Calculated properties

InNbO4 (P2/c) by HSE03 → calculated band gap E_g 4.53 eV
B2 CoSi, -3% biaxial strain in the (001) plane by DFT (PBEsol) → calculated band gap E_g 0.00 eV
tetradymite-type Bi2Se2Te, +4.5% biaxial strain in the (11-20) plane, other dimensions held by vdW-DF-cx → calculated band gap E_g 0.78 eV [measured: unstrained Bi2Se2Te (alloy, R-3m): band gap 0.25 eV (ARPES at 10-80 K)]
Ag2PdAu9 (C2/m) by optB86b-vdW → calculated band gap E_g 0.00 eV